DFT results

PBEsol predicts that nickel aluminate spinel (-0.75% uniaxial strain along [110]) has a cell volume per atom of 9.4 Å^3/atom.

LDA predicts that Ga4InP4As in R3m has a cell volume per atom of 21.4 Å^3/atom.

PET-OMat-S (machine-learned potential) predicts that GeGa₂Te₄ in No. 119 has a cell volume per atom of 28.5 Å^3/atom.

PBE predicts that ScSr₂VO₆ in No. 123 has a cell volume per atom of 12.8 Å^3/atom.

In the lab, RuNb (Pm-3m) shows a volume of 16.14 Å³/atom (diffraction). PBE gives β-RuNb a cell volume per atom of 16.0 Å^3/atom.

SevenNet-0 (machine-learned potential) predicts that AlPb2TaO6 in Fm-3m has a cell volume per atom of 12.4 Å^3/atom.

Experiment gives Ta2O5 (Pmmm) a volume of 12.73 Å³/atom (diffraction). PBE gives tantalum pentoxide in No. 139 a cell volume per atom of 19.2 Å^3/atom.

MACE-MPA-0 (machine-learned potential) predicts that Zr₅CN₄ in No. 12 has a cell volume per atom of 12.4 Å^3/atom.

Experiment gives ZnGeN2 (Pna21) a volume of 11.40 Å³/atom (diffraction). PBE+D3(BJ) predicts that ZnGeN2 in P-6m2 has a cell volume per atom of 12.9 Å^3/atom.

LDA predicts that Sr₂ZrRuO₆ in No. 127 (-1% uniaxial strain along [110]) has a cell volume per atom of 12.3 Å^3/atom.

PET-OMat-S (machine-learned potential) gives Co₅Ag₆Ni in No. 156 a cell volume per atom of 14.4 Å^3/atom.

PBE predicts that WTiO₄ in No. 65 (+1.5% uniaxial strain along [100]) has a cell volume per atom of 11.2 Å^3/atom.